rhombohedral intermetallic Rb2KAu3Bi2 (R-3m), at 2 GPa / HSE06 hybrid DFT / atomic volume 31.5 Å^3/atom
3R-MoS2 (R3m), at 2 GPa / r2SCAN+D3(BJ) / atomic volume 17.1 Å^3/atom; vs experiment: MoS2 (R3m) at ambient pressure: volume = 17.73 Å³/atom (diffraction)
InGa3N4 (P-43m), +2% uniaxial strain along [110], other dimensions held / HSE06 hybrid DFT / calculated direct band gap 1.984 eV; vs experiment: InGa3N4 (alloy, P63mc): band gap = 2.55 eV (film, 105 nm, 295 K, optical transmission)
ZrRuPdSi2 (I-4m2) / SevenNet-0 (machine-learned potential) (remark: without LO-TO splitting) / maximum zone-center phonon frequency (no LO-TO splitting) 482 cm^-1
monoclinic nickel tungsten oxide NiWO4 (P2/c), biaxial ε∥ = +1.5%, (010) plane / SCAN+rVV10 (remark: not the ground state) / total magnetic moment per atom 0.33 Bohr magnetons per atom
hexagonal iron gallium silicide Fe3GaSi2 (P6/mmm), +1.6% biaxial (0001) strain at constant perpendicular cell length / DFT (PBEsol) / total magnetic moment per atom 0.00 Bohr magnetons per atom
rhombohedral intermetallic La2Ru3Pt (R-3m) / BLYP / DOS near EF (about ±0.2 eV) 0.713 states/eV per atom
trigonal InGa5N5Sb (P3m1) / vdW-DF3-opt1 / atomic volume 14.7 Å^3/atom